Q: What does r2SCAN+rVV10 give for BiGaO2 [P21/c]?
A: The atomic volume is 15.0 Å^3/atom.

Q: What does DFT-HSE06 give for BiUO4 [R-3m]?
A: The net spin moment is 0.00 μ_B/atom.

Task: estimate the r2SCAN+rVV10 result for rock-salt RbF [Fm-3m].
Answer: formation enthalpy -2.92 eV atom⁻¹
Experimentally, it has a formation enthalpy of -558 kJ/mol (298 K, thermochemical tables).

Q: What does DFT-r2SCAN give for La3ScGe3 [Cc]?
A: The atomic volume is 27.0 Å^3/atom.

Task: estimate the r2SCAN+D4 result for Bi2Se3 [C2/m].
Answer: shear modulus 16 GPa and Young modulus 41 GPa
As measured, Bi2Se3 (R-3m) has a Young's modulus of 58.6 GPa (thin film on sapphire, approximate value).

Q: What does DFT-HSE06 give for α-Zn3V2O8?
A: The calculated direct band gap is 4.41 eV.
As measured, it has a band gap of 2.96 eV (powder, UV-vis absorption edge with integrating sphere).

Q: What does DFT-r2SCAN give for a (122)-oriented surface of Nb12MoSn3 [Pmmm]?
A: The WF is 4.00 eV.

Task: estimate the r2SCAN+U result for NiMo2O6 [C2/m].
Answer: atomic volume 10.9 Å^3/atom